First-principles data

| crystal | space group | measured | method | result |
|---|---|---|---|---|
| ZnMgO2 | P3m1 | Mg0.5Zn0.5O (alloy): band gap = 4.5 eV (film, metastable solid solution); ZnMgO2 (alloy, P63mc): band gap = 4.5 eV (film) | QSGW with the vertex | bandgap Eg (QSGW + vertex) 5.24 eV; minimum direct band gap from QSGW with vertex corrections 5.24 eV |
| MgAg2GeS4 | I-4 | - | DFT-r2SCAN | ΔHf -0.66 eV per atom |
| GaHg2CuTe4 | I-42m | - | the study of doping limits (r2SCAN, against HSE06's band edges) | EC − EF at the n-type doping limit -0.05 eV; p-type pinning level E_pin − E_VBM 0.05 eV; lower of the n-type and p-type doping limits -0.05 eV |
| ZrTe4 | I41/a | - | DFT-r2SCAN | mass per unit volume 6.12 g/cm³; formation energy with respect to competing phases 118 meV per atom; cohesive energy 3.52 eV per atom |